Computed values

When In0.5Ga0.5N (alloy, wurtzite, P63mc) is measured, the band gap is 1.75 eV (film, 295 K, optical absorption). GW (G0W0 from PBE) gives InGaN2 (P3m1) a calculated band gap of 0.87 eV. DFT (PBEsol) predicts that GaScO$_{3}$ (#194) has a calculated band gap of 2.86 eV. In the lab, CdS (hexagonal) shows a band gap of 2.5 eV (direct, bulk). TPSS gives rock-salt CdS (Fm-3m) a calculated band gap of 0.48 eV. PBE0+D3(BJ)-ATM gives ordered GaP$_{0.75}$Sb$_{0.25}$ (#8) a calculated band gap of 1.77 eV. DFT-LDA predicts that KCdSb (P4/nmm) (-3% biaxial strain in the (001) plane) (remark: doubtful: so small a gap may close between the k-points) has a calculated band gap of 0.08 eV. HSE06@PBE gives Y$_{3}$Si$_{6}$N$_{11}$ (#100) (at 3 GPa) a calculated band gap of 4.43 eV. HSE06 hybrid DFT predicts that a nanosheet of HfSe$_{2}$ (hafnium diselenide) has a calculated band gap of 1.32 eV. SCAN predicts that ZnSiN$_{2}$ (zinc silicon nitride) (#166) has a calculated band gap of 2.63 eV. Experimentally, unstrained AlAs (F-43m) has a band gap of 2.16 eV (298 K). HSE06@PBE predicts that AlAs (aluminum arsenide) (-4.5% biaxial strain in the (110) plane, other dimensions held) has a calculated band gap of 1.52 eV. In the lab, SiO2 (phase not stated) shows a band gap of 9.1 eV (298 K). GW (G0W0 from PBE) predicts that β-tridymite silica (#194) has a calculated band gap of 8.50 eV. Experiment gives unstrained NbC0.5 (alloy, orthorhombic) a band gap of 0 eV (a metal, no gap). WC gives Nb$_{2}$C (diniobium carbide) (#164) (+1% biaxial strain in the (0001) plane, other dimensions held) a calculated band gap of 0.00 eV. DFT (PBEsol) gives LaVGe3 (P63/mmc) a calculated band gap of 0.00 eV.